{"compound": "intermetallic TiAlRu", "space_group": "Pmma, #51", "system": "2 + 2 superlattice", "method": "DFT-PBEsol", "ΔE_f [eV per atom]": -0.46}
{"compound": "cadmium bromide", "system": "2D form, two layers, parallel, Br over Br", "method": "rev-vdW-DF2", "computed minimum direct band gap [eV]": 2.960}
{"compound": "A15 Nb3Sn", "space_group": "Pm-3n", "method": "SevenNet-l3i5 (machine-learned potential)", "ΔE_f [eV per atom]": -0.17, "expt.": "NbSn0.3333 (alloy, Pm-3n): formation enthalpy = -21.59 kJ/mol (298 K, Knudsen effusion mass spectrometry at high temperature)"}
{"compound": "SnGeTe₂", "system": "2D form, two layers, turned 180°, Sn over a deeper Te", "method": "rev-vdW-DF2", "computed E_gap [eV]": 0.00}
{"compound": "BiAl₂Rb₂AsH₂", "space_group": "Pm, #6", "system": "3 + 3 superlattice", "method": "PET-MAD-S 1.6+D3(BJ) (machine-learned potential)", "volume per atom [Å^3/atom]": 25.4}
{"compound": "intermetallic WFePt₂", "space_group": "P4/mmm, #123", "method": "DFT-HSE06", "net magnetization [Bohr magnetons per atom]": 0.88}
{"compound": "SiGeO₄", "space_group": "P222₁, #17", "system": "4 + 4 superlattice", "method": "DFT-HSE06", "electron band mass [mₑ]": 0.76}
{"compound": "intermetallic TaW₃", "space_group": "Immm, #71", "method": "DFT-PBEsol", "ΔE_f [eV per atom]": -0.09}